Simulation summary

MgPbSSe (R3m); HSE06@PBE; calculated band gap: 1.22 eV
CrGa (Pm-3m), -0.8% uniaxial strain along [111]; DFT-r2SCAN; volume: 14.7 Å³/atom [experiment: unstrained CrGa (R-3m): volume 13.78 Å³/atom (diffraction)]
SrLi2SiTe4 (I222); DFT-PBEsol (remark: without LO-TO splitting); highest zone-center phonon: 352 cm-1
Cd2GeSe4 (Fmm2); PBEsol+D3(BJ) (remark: doubtful: it includes the strain energy of another functional's geometry); energy relative to the I-4 order: 34.33 meV/atom
PdPt5 (C2/m); MS-PBEl; density of states within about 0.2 eV of the Fermi level: 1.734 states/eV per atom
hcp Fe (P63/mmc), +3.6% shear strain between [11-20] and [1-100]; DFT-PBEsol; density of states within about 0.2 eV of the Fermi level: 1.195 states/eV per atom; mean Fermi velocity: 3.651 10⁵ m/s; energy relative to the unstrained cell: 8.202 meV/atom; shear stress: 7.282 GPa
HfCo2P2 (I4/mmm); LDA (VWN); magnetic moment: 0.12 μB/atom
Y2Ru2O7 (Fd-3m); mTASK; density of states within about 0.4 eV of the Fermi level: 0.191 states/eV per atom; spin polarisation near the Fermi level: -99.02 %; largest spin moment on one atom: 1.705 μB [experiment: ordered moment 1.36 μB (for Ru, roughly, by neutron scattering)]
ScC2 (C2/m); RPA@r²SCAN (remark: doubtful: it includes the strain energy of another functional's geometry); formation energy: -0.31 eV/atom
Pb2Cd2SSe3 (Cm); GW (G0W0 from r²SCAN); calculated smallest direct gap: 1.379 eV
RaAg2SiS4 (I222); DFT-PBEsol; hole mass (harmonic mean over directions): 0.417 m_e
SrGeF (R-3m), +2.25% shear strain between [1-100] and [11-20]; DFT-PBEsol; calculated smallest direct gap: 0.547 eV
BeAg2SnSe4 (I-4); DFT-HSE06; calculated band gap: 1.42 eV
FeCoPt5 (R3m); optPBE-vdW; magnetic moment: 0.91 μB/atom
A15 Nb3Pt (Pm-3n); optB88-vdW (remark: doubtful: it includes the strain energy of another functional's geometry); formation energy: -0.41 eV/atom
Y2SnTe4 (P1), Cm order; PBE0; calculated band gap: 1.74 eV
Fe2CoNi9 (P4/mmm); DFT-r2SCAN; density of states within about 0.4 eV of the Fermi level: 0.783 states/eV per atom; spin polarisation near the Fermi level: -65.04 %; largest spin moment on one atom: 3.117 μB
ZrCoGe (Pnma), +2% uniaxial strain along [010], other dimensions held; HISS; calculated band gap: 0.00 eV
Ti6ScInN2 (P4/mmm); PET-OMAD-S (machine-learned potential); shear modulus (Hill average): 58.70 GPa; Young's modulus (Hill average): 155.1 GPa; elastic constant C11: 211.8 GPa; elastic constant C12: 115.7 GPa; elastic constant C13: 113.3 GPa; elastic constant C33: 196.2 GPa
MoPtSi (Cmmm); DFT-PBEsol; lowest optical phonon at the zone centre (negative if imaginary): -38.23 cm⁻¹
TlNiScF6 (P312); DFT-HSE06; magnetic moment: 0.22 μB/atom
La2CoAg (P21/m); DFT-r2SCAN; shortest distance from Ag to another atom: 2.887 Å
ε-Ag3Sn (Pmmn); SCAN; density of states within about 0.2 eV of the Fermi level: 0.257 states/eV per atom
Ga2AlN2P (Imm2); PET-MAD-S 1.6 (machine-learned potential); shear modulus (Hill average): 81.49 GPa; Young's modulus (Hill average): 205.1 GPa; Poisson's ratio (Hill average): 0.258; Vickers hardness (empirical estimate): 12.31 GPa; longitudinal speed of sound in a polycrystal: 7.406 km/s; transverse speed of sound in a polycrystal: 4.227 km/s